compound; symmetry; case; functional; result; lab value
CrSiTe₃; R3̄, #148; -; LDA; largest on-site spin moment 3.562 μB; ordered moment 2.86 μB (layered rhombohedral, single crystal, for Cr, 2 K, dc magnetization)
As₄S₃Se₃; Cm, #8; nanosheet, 1 layer; LDA; ionisation energy 5.53 eV; -